r²SCAN run on InGa4AlN6 (space group Cm), (010) surface, 14.7 Å film finished: surface energy per unit area = 1.84 J/m^2
GGA-PBE run on GeSi3C3Sn (space group P3m1, trigonal), neutral carbon-site vacancy (next to 1 Si), 32-atom cell finished: near-Fermi-level density of states (DOS, window half-width ≈ 0.4 eV) = 0.135 states/eV per atom
r²SCAN+rVV10 run on AgBiS2 (space group R-3m), (11-20) surface, 8.0 Å film finished: EA = 3.82 eV
revTPSS run on ordered Ga0.5Al1.5BN3 (space group P31m, trigonal), substitutional mercury impurity at the boron site, 16.7% Hg (remark: doubtful: the moment doesn't fit the electron count, so bands are partly filled on this k-mesh) finished: net μ_spin per cell = 0.852 Bohr magnetons, maximum atom-resolved spin moment = 0.124 Bohr magnetons
r²SCAN run on NbRu2Al intermetallic (space group Fm-3m, cubic), neutral niobium on the aluminum site, 32-atom cell, from the pure elements finished: formation enthalpy = 2.28 eV
PET-OMat-S+D3(BJ) (machine-learned potential) run on PbCd5SeS4Te (space group Cm, monoclinic) finished: volume = 28.0 Å3/atom
GGA-PBEsol run on GaP (gallium monophosphide), (110) face, 5.8 Å film finished: valence band maximum below the vacuum level = 5.44 eV [measured: ionisation energy = 5.95 eV ((110) face)]
GGA-PBE run on α-aluminum(III) oxide (space group R-3c, rhombohedral) finished: density = 3.868 g/cm3, nearest-neighbor distance averaged over all atoms = 1.874 Å, unit-cell parameter a = 4.808 Å, unit-cell parameter c = 13.12 Å, average distance from Al to its 6 nearest neighbors = 1.932 Å [measured: density = 3.98 g/cm³ (ceramic, sintered), a = 4.76, c = 12.99 Å (sapphire)]
PBE0@PBE run on wurtzite aluminum monophosphide(10-10), 6.7 Å film finished: EA = 3.32 eV
r²SCAN run on CoCuAl (space group F-43m), (110) surface, 7.7 Å film (remark: doubtful: it includes the strain energy of another functional's geometry) finished: surface energy per unit area = 0.34 J/m^2
RPBE+D3 run on GeSSe (space group P3m1, trigonal) finished: lowest zone-centre optic mode frequency (negative when imaginary) = 142.3 1/cm
GGA-PBEsol run on Ge2Si5 (space group P1, triclinic), neutral silicon-site vacancy (site 4 of 10), 28-atom cell, Si-rich finished: formation enthalpy = 2.73 eV
r²SCAN run on PbBi intermetallic (space group P4/mmm, tetragonal), (110) face, 7.5 Å film (remark: doubtful: the k-mesh, or the interpolation on it, may be too coarse) finished: near-Fermi-level density of states (DOS, window half-width ≈ 0.2 eV) = 0.542 states/eV per atom
RPBE run on Hg2SSe (space group P3m1), (11-20) surface, 8.5 Å film finished: valence band maximum below the vacuum level = 5.45 eV
GGA-PBEsol run on strontium cadmium fluoride SrCdF4 (space group R-3m, rhombohedral), (11-20) face, 4.0 Å film finished: EA = 2.66 eV
r²SCAN+D3(BJ) run on rhombohedral SbI3 (space group R-3), sheet, 1 layer finished: cleavage energy E_cl = 0.18 J/m^2